Calculated properties

We ran r²SCAN+rVV10 on GaSi2As [#122] and found that its energy above competing phases is 223 meV/atom.
We ran r²SCAN+rVV10 on Ho2PoS2 [#71] (remark: 4f moments left out) and found that its net moment is 0.00 μB/atom.
We ran r²SCAN+rVV10 on Tl5S2Br [#140] and found that its energy of formation is -0.54 eV/atom.
When Yb2O3 [#164] is calculated with r²SCAN+D4, the energy of formation is -3.47 eV/atom. Measurements on Yb2O3 (C-type (bcc), Ia-3) find a formation enthalpy of -1814 kJ/mol (298.15 K).
We ran r²SCAN+rVV10 on Hg2O [P3121] and found that its calculated band gap is 0.38 eV.
We ran HSE06 on RaNaSeF [#166] and found that its energy of formation is -2.42 eV/atom.
We ran DD-r²SCANH on ordered Na0.8Li0.2F [#139] and found that its calculated band gap is 13.11 eV.
We ran r2SCAN on Al2OsRe [#129] and found that its volume is 13.9 Å³/atom.
When TaNaO3 [#167] is calculated with r2SCAN, the energy of formation is -2.90 eV/atom. Experimentally, TaNaO3 (orthorhombic perovskite, Pnma) has a formation enthalpy of -1378 kJ/mol (powder, 298 K, oxide melt solution calorimetry with thermochemical cycle).
When La3SiBi2 [#12] is calculated with r2SCAN, the density is 6.90 g/cm³, the energy above competing phases is 139 meV/atom, the cohesive energy is 4.51 eV/atom and the states at Fermi level is 0.72 per eV per atom.
When Co4KSe4 [#139] is calculated with r2SCAN, the largest atomic moment is 2.12 μB, the magnetisation is 0.00 T, the size of the spin polarisation at Fermi level is 0.0 % and the lead of parallel spins over the best other order is -6 meV per magnetic atom.
We ran r2SCAN on AgHf [#129] and found that its energy of formation is -0.11 eV/atom.